At the r2SCAN0 level, α-lithium metaaluminate in R-3m shows a formation energy per atom of -3.03 eV per atom. When LiAlO2 (P41212) is measured, the formation enthalpy is -1190 kJ/mol (298 K, Kubaschewski's thermochemical tables).

According to r2SCAN meta-GGA, tetragonal Zr4PbBi in I4mm has a formation energy per atom of -0.37 eV per atom.